Calculated properties

When trigonal ZrTi4O10 (P-3m1) is calculated with DFT (LDA), the computed VBM–CBM gap is 2.4 eV. Measurements on Ti0.8Zr0.2O2 (I41/amd) find a band gap of 3.29 eV (nanostructure, UV/vis spectroscopy).

When rhombohedral Bi6O8S (R-3) is calculated with DFT-PBEsol, the computed VBM–CBM gap is 1.8 eV.

When Zr4V5 (I4/mmm) (no spin) is calculated with DFT-HSE06, the computed VBM–CBM gap is 0.0 eV.

When monoclinic indium pyrosilicate (P21/c) is calculated with DD-r2SCANH, the computed VBM–CBM gap is 6.2 eV.

We ran RS-DDH on 4H-GeC (P63mc) (-4.5% uniaxial strain along [0001], other dimensions held) and found that its computed VBM–CBM gap is 2.7 eV.

We ran HSEsol on tetragonal SrCu2O2 (I41/amd) (keeping the BaCu2O2 lattice) and found that its computed VBM–CBM gap is 3.2 eV. Experiment gives unstrained SrCu2O2 (tetragonal, I41/amd) a band gap of 3.3 eV (direct).

We ran PBEsol+DMFT on cubic Ba2CaMnO6 (Fm-3m) and found that its computed VBM–CBM gap is 0.0 eV.

We ran DFT (LDA) on cubic MgTiFe4 (F-43m) (+1% strain along [111], no Poisson relaxation) and found that its computed VBM–CBM gap is 0.0 eV.